DFT results

NaCl-type LaAs, +4.5% biaxial strain parallel to (001) / vdW-DF-cx / strain-induced change in total energy: 56.42 meV atom⁻¹ / average of the two in-plane principal stresses (tension taken as positive): 6.138 GPa
24R-SiC, -0.75% biaxial strain parallel to (0001) / PBEsol / atomic volume: 10.2 Å3/atom; vs expt.: unstrained SiC (24-layer polytype, R3m): volume = 10.37 Å³/atom (diffraction)